formula  symmetry  case  experiment  theory  remark  result
chalcostibite CuSbS2  Pnma  -  thermal conductivity = 1.5 W/(m K) (300 K)  PET-MAD-S 1.6 (machine-learned potential)  -  lattice thermal conductivity at 300 K, averaged over x, y and z 2.714 W m⁻¹ K⁻¹; average lattice thermal conductivity of the isotopically pure crystal at 300 K 2.721 W m⁻¹ K⁻¹
Al3P2As  Imm2  at 2 GPa  -  PET-OMat-S (machine-learned potential)  -  lattice thermal conductivity at 300 K, averaged over x, y and z 43.35 W m⁻¹ K⁻¹; average lattice thermal conductivity of the isotopically pure crystal at 300 K 43.35 W m⁻¹ K⁻¹
ordered Na0.5Li1.5S  P-4m2  -  -  PET-MAD-S 1.6+D3(BJ) (machine-learned potential)  -  lattice thermal conductivity at 300 K, averaged over x, y and z 3.536 W m⁻¹ K⁻¹; basal-plane (⊥ c) lattice thermal conductivity at T = 300 K 3.993 W m⁻¹ K⁻¹; lattice thermal conductivity κL along c at 300 K 2.623 W m⁻¹ K⁻¹; average lattice thermal conductivity of the isotopically pure crystal at 300 K 3.580 W m⁻¹ K⁻¹
Al3NP2  P-4m2  +1.5% uniaxial strain along [001]  -  PET-MAD-S 1.6 (machine-learned potential)  -  lattice thermal conductivity at 300 K, averaged over x, y and z 40.13 W m⁻¹ K⁻¹; basal-plane (⊥ c) lattice thermal conductivity at T = 300 K 44.49 W m⁻¹ K⁻¹; lattice thermal conductivity κL along c at 300 K 31.41 W m⁻¹ K⁻¹; average lattice thermal conductivity of the isotopically pure crystal at 300 K 40.14 W m⁻¹ K⁻¹
elpasolite K2LiScF6  Fm-3m  -  -  r2SCAN  -  lattice thermal conductivity at 300 K, averaged over x, y and z 2.186 W m⁻¹ K⁻¹; average lattice thermal conductivity of the isotopically pure crystal at 300 K 2.186 W m⁻¹ K⁻¹
In2GaAl3As6  C222  -  -  PET-MAD-S 1.6 (machine-learned potential)  -  lattice thermal conductivity at 300 K, averaged over x, y and z 19.98 W m⁻¹ K⁻¹; average lattice thermal conductivity of the isotopically pure crystal at 300 K 20.07 W m⁻¹ K⁻¹
ordered Al0.25Ga0.75N  P-43m  -  -  r2SCAN  -  lattice thermal conductivity at 300 K, averaged over x, y and z 129.1 W m⁻¹ K⁻¹; average lattice thermal conductivity of the isotopically pure crystal at 300 K 143.5 W m⁻¹ K⁻¹
SnSi  F-43m  -  -  r2SCAN  -  lattice thermal conductivity at 300 K, averaged over x, y and z 81.88 W m⁻¹ K⁻¹; average lattice thermal conductivity of the isotopically pure crystal at 300 K 107.3 W m⁻¹ K⁻¹
ordered Mg0.5Zn0.5Se  P-4m2  3 + 3 superlattice  -  PET-OMAD-S (machine-learned potential)  -  lattice thermal conductivity at 300 K, averaged over x, y and z 9.664 W m⁻¹ K⁻¹; basal-plane (⊥ c) lattice thermal conductivity at T = 300 K 10.88 W m⁻¹ K⁻¹; lattice thermal conductivity κL along c at 300 K 7.235 W m⁻¹ K⁻¹; average lattice thermal conductivity of the isotopically pure crystal at 300 K 10.09 W m⁻¹ K⁻¹
zinc-blende CdSe  F-43m  -  CdSe (P63mc): thermal conductivity = 9 W/(m K) (300 K, approximate)  r2SCAN  -  lattice thermal conductivity at 300 K, averaged over x, y and z 8.791 W m⁻¹ K⁻¹; average lattice thermal conductivity of the isotopically pure crystal at 300 K 9.101 W m⁻¹ K⁻¹
ordered Sn0.5Ge0.5  P-6m2  -  -  PBEsol  doubtful: the k-mesh, or the interpolation on it, may be too coarse  lattice thermal conductivity at 300 K, averaged over x, y and z 3.173 W m⁻¹ K⁻¹; basal-plane (⊥ c) lattice thermal conductivity at T = 300 K 3.555 W m⁻¹ K⁻¹; lattice thermal conductivity κL along c at 300 K 2.408 W m⁻¹ K⁻¹; average lattice thermal conductivity of the isotopically pure crystal at 300 K 3.252 W m⁻¹ K⁻¹
marcasite-type FeSe2  Pnnm  +3% biaxial strain in the (010) plane  unstrained FeSe2 (Pnnm): thermal conductivity = 7.96 W/(m K) (polycrystal, 99.7% dense, 300 K, less the electrons' part, laser flash)  PET-OMAD-S (machine-learned potential)  -  lattice thermal conductivity at 300 K, averaged over x, y and z 18.07 W m⁻¹ K⁻¹; average lattice thermal conductivity of the isotopically pure crystal at 300 K 20.70 W m⁻¹ K⁻¹